DFT results

Ru₃Ta₂ (I4/mmm, no. 139); WC; theoretical band gap: 0.00 eV
CuO (P4₂/mmc, no. 131), (100) in-plane biaxial strain of +4.5%; DFT-HSE06; theoretical band gap: 0.00 eV
BeCd2Zn2Te5 (Imm2); r2SCANh; theoretical band gap: 2.20 eV
cubic antiperovskite Li₃SeF; DFT-HSE06; theoretical band gap: 5.07 eV
Hg₆MgSe₆Te (R3m, no. 160); DFT-r2SCAN; theoretical band gap: 0.00 eV
Zn2Ga3ScO8 (R-3m), on the lattice of Zn2Ga3AlO8; DFT-r2SCAN; theoretical band gap: 3.68 eV
Sn₂VS₆ (R3̄, no. 148); HSE06+D3(BJ); theoretical band gap: 0.00 eV
AgYSSe (Cmm2, no. 35); DFT-HSE06; theoretical band gap: 1.85 eV
InK₂CsCl₆ (R3̄, no. 148); Hartree-Fock; theoretical band gap: 12.18 eV
zinc-blende MgSe (F-43m); r2SCAN+D3(BJ); theoretical band gap: 3.36 eV [measured: band gap = 4.05 eV (zinc blende, 300 K)]
AgBa₂O₂F (R3̄m, no. 166); DFT-HSE06; theoretical band gap: 4.08 eV
HgCd₂MgSe₄ (Pmm2, no. 25); DFT (LDA); theoretical band gap: 0.29 eV
ZnBeAsH (P3m1); DFT-r2SCAN; theoretical band gap: 0.00 eV
Sb₄O₇ (P1̄, no. 2); DD-r2SCANH; theoretical band gap: 4.39 eV
EuGe2-type BaSi₂, P = 2 GPa; MS2; theoretical band gap: 0.00 eV [measured: BaSi2 (orthorhombic) at ambient pressure: band gap = 1.3 eV (polycrystal, resistivity vs temperature)]
Pb₄SSeTe₂ (R3m, no. 160); HSE03; theoretical band gap: 0.81 eV
Cu (Fm3̄m, no. 225), uniaxial strain ε = -2% along [001]; r2SCAN+D3(BJ)-ATM; theoretical band gap: 0.00 eV [measured: unstrained Cu (Fm-3m): band gap = 0 eV (a metal, no gap)]
Al₄P₃Sb (R3m, no. 160), uniaxial strain ε = -1.2% along [0001]; DFT-r2SCAN; theoretical band gap: 0.38 eV
BeCdSeTe (P3m1, no. 156); DFT-HSE06; theoretical band gap: 1.29 eV
2H-CuScO₂ (P6₃/mmc, no. 194), uniaxial strain ε = -2% along [11̄00]; DFT-HSE06; theoretical band gap: 3.61 eV [measured: unstrained CuScO2 (phase not stated): optical gap = 3.3 eV]
Sc₂CsF₇ (Cmmm, no. 65); DD-RSH-CAM; theoretical band gap: 12.12 eV
AlGa₂N₃ (Imm2, no. 44), (001) in-plane biaxial strain of +1%; mBEEF; theoretical band gap: 2.93 eV [measured: AlGa2N3 (alloy, P63mc): band gap = 4.09 eV (film, photoluminescence peak)]
LaBa₃ (P6̄m2, no. 187); DFT-HSE06; theoretical band gap: 0.00 eV
Fe (Fm3̄m, no. 225), P = 7.5 GPa; WC (remark: doubtful); theoretical band gap: 0.00 eV [measured: Fe (Im-3m) at ambient pressure: band gap = 0 eV (a metal, no gap)]